DFT results

1. CaF6Sn2 (space group Pnnm): r2SCAN meta-GGA dn_avg/dP 50.65 10⁻³ per GPa, maximum acousto-optic figure of merit M_2 for longitudinal waves 80.38 10⁻¹⁵ s³/kg, max. Brillouin FOM (n⁷p²/ρv) 467.3 10⁻⁹ m² s/kg
2. Cu2InZr (space group Fm-3m): r2SCAN meta-GGA enthalpy of formation -0.3 eV/atom
3. C2Na2Pd (space group P-3m1): DD-r²SCANH with spin-orbit coupling computed band gap E_g 1.8 eV; vs experiment: smallest direct gap 2.09 eV (powder, diffuse reflectance)
4. NiSi2Y (space group Cmcm): r2SCAN meta-GGA enthalpy of formation -0.9 eV/atom
5. NiV3S6 (space group P-1): DFT-LDA TDDFT absorption depth at 30.4 nm 43.0 nm, TDDFT absorption depth at 58.4 nm 10.2 nm, R(30.4 nm) from TDDFT 0.17 %, R(58.4 nm) from TDDFT 23.2 %, α⁻¹(30.4 nm)/α⁻¹(58.4 nm) 4.2
6. Sn(NH3)2Br2 (space group C2): HSE06 hybrid DFT computed band gap E_g 3.3 eV
7. Cu3K3Sb2 (space group R-3m): r2SCAN meta-GGA computed band gap E_g 1.4 eV
8. AcCsGeTe4 (space group P21): r²SCAN+rVV10 enthalpy of formation -1.1 eV/atom
9. LuCl3 (space group C2/m): HSE06 hybrid DFT computed band gap E_g 6.2 eV
10. K2SbTe3 (space group P4/nmm): r²SCAN+rVV10 D_calc 4.35 g cm⁻³, energy relative to the most stable decomposition products 193 meV per atom, atomisation energy per atom 2.59 eV/atom, density of states at the Fermi energy 0.39 per eV per atom
11. SrThN2 (space group P63/mmc): r²SCAN+rVV10 cell volume per atom 18 Å³/atom
12. ClInS4Sb2 (space group P21/m): r²SCAN+rVV10 D_calc 4.36 g cm⁻³, energy relative to the most stable decomposition products 38 meV per atom, atomisation energy per atom 3.31 eV/atom